DFT results

DD-r²SCANH predicts that TlHPbF6 [P1, No. 1] has a calculated band gap of 3.68 eV. optB86b-vdW predicts that Zr2Co2FeNi [C2/m] has a calculated band gap of 0.00 eV. LDA predicts that WCaBa2O6 [C2/m, No. 12] (+2% uniaxial deformation along [001]) has a calculated band gap of 2.81 eV. In the lab, unstrained WCaBa2O6 (I4/m) shows an optical gap of 3.6 eV (at room temperature, from the onset of optical absorption). r2SCAN predicts that Ga2CdHf [C2/m, No. 12] has a calculated band gap of 0.00 eV.